- BEu₂IN₂ (space group P2₁/m, No. 11): r2SCAN+U Curie-Weiss temperature θ_CW 17 K
- BaIn₆Pt (space group P4/mmm, No. 123): r²SCAN platinum electric field gradient (V_zz) 2.06 ×10²¹ V/m², η_Q(Pt) 0.00
- vysotskite (PdS) (space group P42/m), Pd vacancy, site 4j at 0.47 0.26 0: HSE (remark: further charges may be stable) transition level (+2/0) above E_v 0.23 eV, transition level (+2/0) below E_c 0.62 eV, acceptor level (0/-1) above E_v 0.45 eV, acceptor level (0/-1) below E_c 0.40 eV, double acceptor level (-1/-2) above E_v 0.61 eV, double acceptor level (-1/-2) below E_c 0.24 eV
- Sc2FeGa8 (space group P4/mmm): r2SCAN + spin-orbit coupling Fe orbital moment for magnetization along the c axis 0.049 μ_B
- GdN₃Y₂ (space group P3̄m1, No. 164): r2SCAN + spin-orbit coupling magnetic anisotropy constant K -0.66 MJ/m³, magnetic anisotropy ΔE -0.37 meV per magnetic atom
- CaLaY₂ (space group R3̄m, No. 166): r²SCAN lanthanum electric field gradient (V_zz) -1.98 ×10²¹ V/m², η_Q(La) 0.00
- FeIrSb₂Ti₂ (space group R3m, No. 160): r2SCAN + spin-orbit coupling magnetic anisotropy constant K 0.72 MJ/m³, magnetic anisotropy ΔE 0.50 meV per magnetic atom
- OsCl4 (space group Cmmm): r2SCAN+rVV10 osmium electric field gradient (V_zz) 4.91 ×10²¹ V/m², η_Q(Os) 0.42, magnitude of the Os quadrupole coupling constant 102 MHz, highest zero-field quadrupole resonance frequency of the Os nuclei 52.5 MHz
- hexagonal ZnIn2S4 (space group P-3m1), holes: r2SCAN + spin-orbit coupling (remark: The undoped crystal's own electrons and holes change the coefficient by 10 μV/K or more up to 10¹⁹ per cm³ at 600 K and up to 10²⁰ at 900 K, and the second set's often at heavier doping and lower temperature too. Those values, of which some even have their sign reversed, hang on the gap, and on giving electrons and holes the same relaxation time. r2SCAN usually makes a gap too narrow. HSE06 gives these bands a gap of 1.00 eV) Seebeck coefficient at 900 K and a carrier concentration of 1e+19 cm⁻³ -3 uV/K
- Cu₃K₃P₂ (space group R3̄m, No. 166), free holes: HSE06 + spin-orbit coupling Seebeck coefficient at 900 K and a carrier concentration of 1e+18 cm⁻³ 796 uV/K, Seebeck coefficient at 900 K and a carrier concentration of 1e+19 cm⁻³ 597 uV/K, Seebeck coefficient at 900 K and a carrier concentration of 1e+20 cm⁻³ 399 uV/K, Seebeck coefficient at 900 K and a carrier concentration of 1e+21 cm⁻³ 205 uV/K
- IrO₄Pt (space group Cmmm, No. 65): r²SCAN iridium electric field gradient (V_zz) 16.7 ×10²¹ V/m², η_Q(Ir) 0.76, magnitude of the Ir quadrupole coupling constant 330 MHz, highest zero-field quadrupole resonance frequency of the Ir nuclei 180 MHz
- CaSb₂Te₄ (space group R3̄m, No. 166), free holes: r2SCAN + spin-orbit coupling (remark: The undoped crystal's own electrons and holes change the coefficient by 10 μV/K or more up to 10¹⁸ per cm³ at 600 K and up to 10¹⁹ at 900 K, and the second set's often at heavier doping and lower temperature too. Those values, of which some even have their sign reversed, hang on the gap, and on giving electrons and holes the same relaxation time. r2SCAN usually makes a gap too narrow. HSE06 gives these bands a gap of 0.53 eV) maximum power factor per unit relaxation time (PF/τ) at 600 K 8.4 ×10¹⁰ W/(m K² s), maximum power factor per unit relaxation time (PF/τ) at 900 K 17 ×10¹⁰ W/(m K² s)
- amorphous GeO2, interstitial C, mean over sites: HSE (remark: this method missed its lab check; a learned potential made the glass; only 1 of 6 sites gave a value) vertical trap level above the valence band edge for q = -1 → -2 6.59 eV, vertical defect level below E_c, charge state -1 to -2 -1.44 eV
- BiO₆SbTi (space group P312, No. 149), for T = 300 K: r²SCAN upper cut-off frequency enclosing 50% of the integrated spectral thermal conductivity κ(ω) for 100 nm grains 114 cm-1, upper cut-off frequency enclosing 90% of the integrated spectral thermal conductivity κ(ω) for 100 nm grains 412 cm-1
- ISbTe (space group C2/m, No. 12): revTPSS mean atomic volume 35.8 Å^3/atom; vs measured: volume 34.63 Å³/atom (diffraction)
- BiCeK₂Te₄ (space group P2/m, No. 10): r2SCAN+rVV10 E_form -1.19 eV atom⁻¹